Experiment gives GaN (P63mc) a volume of 11.52 Å³/atom (diffraction). According to PET-OMAD-S (machine-learned potential), the gallium nitride GaN (#36) has a volume of 11.4 Å³ per atom.
According to DFT-r2SCAN, the hafnium oxide HfO2 (#29) has a longest distance from Hf to its first shell of neighbours of 2.234 Å.
According to PET-OMAD-S (machine-learned potential), the Hf-Fe-Ga compound HfFeGa5 (#123) (-3.6% strain along [100], no Poisson relaxation) has a lowest optical phonon at the zone centre (negative if imaginary) of 87.44 cm⁻¹.
At the DFT-PBEsol level, ordered AlP0.5As0.5 (#26) (P = 4 GPa) shows a lowest optical phonon at the zone centre (negative if imaginary) of 63.44 cm⁻¹, a mean lattice thermal conductivity at 300 K of 34.05 W/(m K) and a mean lattice thermal conductivity at 300 K with a single isotope of each element of 34.05 W/(m K).
At the PBEsol+DMFT level, the Nb-Mo compound Nb3Mo2 (#139) shows a largest lasting moment of a d shell in the paramagnet of 0.058 μB, a largest instantaneous moment of a d shell of 1.745 μB and a mass enhancement of the quasiparticles of 1.095.
At the PET-OMAD-S (machine-learned potential) level, the Ca-Cu-Al compound CaCu2Al (#166) shows a shear modulus (Hill average) of 30.03 GPa, a Young's modulus (Hill average) of 76.18 GPa, an elastic constant C11 of 150.2 GPa, an elastic constant C12 of 48.79 GPa, an elastic constant C13 of 16.57 GPa and an elastic constant C33 of 72.67 GPa.
According to rev-vdW-DF2, HfNi4 (I4/m) (on the lattice of TaNi4) has a density of states within about 0.2 eV of the Fermi level of 1.025 states/eV per atom.
According to DFT (LDA), the yttrium scandium aluminum germanide YScAl2Ge2 (#6) has a volume of 18.3 Å³ per atom.